Computed values

r2SCAN+rVV10 gives ZrSHCl [R3m] (-2.4% uniaxial strain along [1-100]) a calculated band gap Eg of 2.33 eV.

PET-MAD-S 1.6 (machine-learned potential) gives Pb3SnS2Se2 [Cmmm] a volume per atom of 27.7 Å³/atom.

DFT-r2SCAN predicts that CuAsS [P-3m1] has a volume per atom of 19.2 Å³/atom. Experiment gives CuAsS (Pnma) a volume of 19.35 Å³/atom (298 K, diffraction).

r2SCAN+rVV10 gives Ru3Ni2Al5 [P2/m] a DOS near EF (about ±0.2 eV) of 0.211 states/eV per atom.

r2SCAN+D4 gives BaSrTe2O6 [R-3] a CBM effective mass of 2.47 m_e.

DFT-r2SCAN predicts that CuHg2BS4 [I-4] has a volume per atom of 19.2 Å³/atom.

DFT (LDA) predicts that Cs2ZrBr5I [I4mm] (-0.8% (100) biaxial strain) has a calculated Eg^dir of 2.186 eV.

TM gives Cd4SnTe5 [I4/mmm] a DOS near EF (about ±0.2 eV) of 0.256 states/eV per atom.

DD-r2SCANH gives IBrCl2 [P-1] (at a pressure of 4 GPa) a calculated Eg^dir of 2.773 eV.

r2SCAN+D3(BJ) predicts that SrZnAgSn2 [I-4m2] has a volume per atom of 24.6 Å³/atom.

DFT-r2SCAN gives Be2PN3 [Cmc21] (at a pressure of 5 GPa) a wavenumber of the lowest-lying optical phonon at the Brillouin zone centre (negative if imaginary) of 332.8 cm^-1, a one-third of the trace of the high-frequency dielectric tensor of 4.336 and a directionally averaged long-wavelength refractive index of 2.082.

PET-OMat-S (machine-learned potential) predicts that Cu2Sc2S3Te [C2] has a G_Hill of 30.85 GPa, a VRH Young's modulus of 80.49 GPa, a highest Gamma-point phonon wavenumber of the calculated cell of 357.9 cm^-1, a Poisson's ratio (Voigt–Reuss–Hill average) of 0.305, a longitudinal sound velocity vl (polycrystalline) of 4.885 km/s and a shear sound speed (polycrystalline) of 2.589 km/s.